DFT results

[hybrid DFT (HSE06)] tetragonal SiTiZr in I4/mmm: near-Fermi-level density of states (DOS, window half-width ≈ 0.2 eV) = 0.735 states/eV per atom
[DFT (r2SCAN)] Heusler AlHfNi2(110) in Fm-3m, 8.5 Å thick layer: near-Fermi-level density of states (DOS, window half-width ≈ 0.2 eV) = 0.536 states/eV per atom
[DFT (PBEsol)] monoclinic Bi2CaMn2 in P21/m (remark: not the ground state): near-Fermi-level density of states (DOS, window half-width ≈ 0.2 eV) = 0.673 states/eV per atom, spin polarisation in the vicinity of the Fermi level = -14.46 %, largest local spin magnetic moment μ_spin = 3.499 μB [lab value: Bi2CaMn2 (trigonal CaAl2Si2-type, P-3m1): ordered moment = 3.85 μB (for Mn, neutron diffraction)]
[DFT (PBEsol)] tetragonal Co3Ga4Mn(110) in P4/mmm, 3.9 Å thick layer: near-Fermi-level density of states (DOS, window half-width ≈ 0.2 eV) = 1.381 states/eV per atom, spin polarisation in the vicinity of the Fermi level = -63.24 %, largest local spin magnetic moment μ_spin = 3.504 μB
[r2SCAN+SOC] tetragonal Mo3Ta2(001) in P4/mmm, 8.0 Å thick layer: near-Fermi-level density of states (DOS, window half-width ≈ 0.2 eV) = 1.384 states/eV per atom
[HISS] L12 Cu3Pd(311), 6.6 Å thick layer (remark: doubtful): near-Fermi-level density of states (DOS, window half-width ≈ 0.2 eV) = 0.242 states/eV per atom
[DFT (LDA)] RhPd3As8 in R-3, (0001) surface, 6.9 Å film (remark: doubtful: the cells may differ in a second way, such as a distortion that only some of them made, so their differences needn't come from the stated change): near-Fermi-level density of states (DOS, window half-width ≈ 0.2 eV) = 0.492 states/eV per atom
[DFT (PBEsol)] Rh5Zn, (101) surface slab, slab thickness ca. 10 Å, Miller indices {331} referred to the underlying cubic lattice: near-Fermi-level density of states (DOS, window half-width ≈ 0.2 eV) = 1.354 states/eV per atom
[DFT (PBEsol)] orthorhombic GeMo3Si5(110) in Imm2, 12.2 Å thick layer: near-Fermi-level density of states (DOS, window half-width ≈ 0.2 eV) = 0.343 states/eV per atom
[DFT (PBEsol)] tetragonal AgCu2Zn3(110) in P4/mmm, 8.0 Å thick layer (remark: doubtful): near-Fermi-level density of states (DOS, window half-width ≈ 0.2 eV) = 0.403 states/eV per atom
[DFT (r2SCAN)] cubic AgAlCaY(110) in F-43m, 7.7 Å thick layer: near-Fermi-level density of states (DOS, window half-width ≈ 0.2 eV) = 0.697 states/eV per atom
[vdW-DF3-opt2] monoclinic CFe2Ge2LaY in Cm: near-Fermi-level density of states (DOS, window half-width ≈ 0.2 eV) = 0.546 states/eV per atom
[DFT (r2SCAN)] TiAl2 in Pmmn, (010) surface, 7.5 Å film: near-Fermi-level density of states (DOS, window half-width ≈ 0.2 eV) = 0.698 states/eV per atom
[vdW-DF2] Sr5Ca in P4/mmm, (101) surface, 13.2 Å film: near-Fermi-level density of states (DOS, window half-width ≈ 0.2 eV) = 1.280 states/eV per atom
[TASK] NiPt3W, (010) surface slab, ~14 Å thick, indexed on the ordered crystal's axes, outermost Pt replaced by Au: near-Fermi-level density of states (DOS, window half-width ≈ 0.2 eV) = 0.732 states/eV per atom
[DFT (r2SCAN)] rhombohedral Ru4Ti3Zn(11-20) in R-3m, 6.4 Å thick layer: near-Fermi-level density of states (DOS, window half-width ≈ 0.2 eV) = 0.709 states/eV per atom
[r2SCAN+SOC] orthorhombic Pt5Ti(100) in Cmmm, 7.7 Å thick layer: near-Fermi-level density of states (DOS, window half-width ≈ 0.2 eV) = 0.826 states/eV per atom
[HSE03] monoclinic NbSe6Zr2 in C2/m, nanosheet, N = 2 layers: near-Fermi-level density of states (DOS, window half-width ≈ 0.2 eV) = 0.307 states/eV per atom
[r2SCAN+D3(BJ)-ATM] tetragonal CSi4(101) in I41/amd, 10.4 Å thick layer: near-Fermi-level density of states (DOS, window half-width ≈ 0.2 eV) = 0.255 states/eV per atom
[DFT (r2SCAN)] ScHfIr2 in P4/mmm: near-Fermi-level density of states (DOS, window half-width ≈ 0.2 eV) = 0.432 states/eV per atom, mean Fermi speed = 5.504 10⁵ m/s
[r2SCAN+SOC] orthorhombic Mg3PdPt(010) in Cmcm, 15.9 Å thick layer: near-Fermi-level density of states (DOS, window half-width ≈ 0.2 eV) = 0.346 states/eV per atom
[rev-vdW-DF2] hexagonal Al3Rh in P63/mmc: near-Fermi-level density of states (DOS, window half-width ≈ 0.2 eV) = 0.208 states/eV per atom
[WC] tetragonal Ca2Pd2Sr(100) in P4/mbm, 3.9 Å thick layer (remark: doubtful): near-Fermi-level density of states (DOS, window half-width ≈ 0.2 eV) = 0.459 states/eV per atom
[DFT (PBEsol)] La3Co in Pnma, (001) surface, 9.7 Å film: near-Fermi-level density of states (DOS, window half-width ≈ 0.2 eV) = 1.397 states/eV per atom
[DFT (LDA)] tetragonal Fe2SnU2(100) in P4/mbm, 7.2 Å thick layer: near-Fermi-level density of states (DOS, window half-width ≈ 0.2 eV) = 1.823 states/eV per atom, spin polarisation in the vicinity of the Fermi level = 20.17 %, largest local spin magnetic moment μ_spin = 0.964 μB
[DFT (PBEsol)] tetragonal InSr4Zn(110) in P4/mmm, 11.2 Å thick layer: near-Fermi-level density of states (DOS, window half-width ≈ 0.2 eV) = 0.842 states/eV per atom
[SOGGA] tetragonal Mo2PdV3(101) in P4/mmm, 8.7 Å thick layer: near-Fermi-level density of states (DOS, window half-width ≈ 0.2 eV) = 0.903 states/eV per atom, spin polarisation in the vicinity of the Fermi level = 9.63 %, largest local spin magnetic moment μ_spin = 1.620 μB
[DFT (LDA)] NbCu2Zn3 in P4/mmm: near-Fermi-level density of states (DOS, window half-width ≈ 0.2 eV) = 0.379 states/eV per atom
[DFT (LDA)] CaFeNiAs2 in I-4m2, (100) surface, 7.9 Å film (remark: not the ground state): near-Fermi-level density of states (DOS, window half-width ≈ 0.2 eV) = 0.912 states/eV per atom, spin polarisation in the vicinity of the Fermi level = -27.35 %, largest local spin magnetic moment μ_spin = 1.569 μB
[DFT (r2SCAN)] hexagonal MnSn2Y6(10-10) in P-62m, 20.9 Å thick layer: near-Fermi-level density of states (DOS, window half-width ≈ 0.2 eV) = 0.651 states/eV per atom, largest local spin magnetic moment μ_spin = 4.116 μB
[DFT (r2SCAN)] hexagonal InPt2Tb in P63/mmc: near-Fermi-level density of states (DOS, window half-width ≈ 0.2 eV) = 0.959 states/eV per atom, spin polarisation in the vicinity of the Fermi level = -46.14 %, largest local spin magnetic moment μ_spin = 5.874 μB
[hybrid DFT (HSE06)] tetragonal Cu4NiPt5 in P4/mmm: near-Fermi-level density of states (DOS, window half-width ≈ 0.2 eV) = 0.411 states/eV per atom, spin polarisation in the vicinity of the Fermi level = -10.17 %, largest local spin magnetic moment μ_spin = 1.318 μB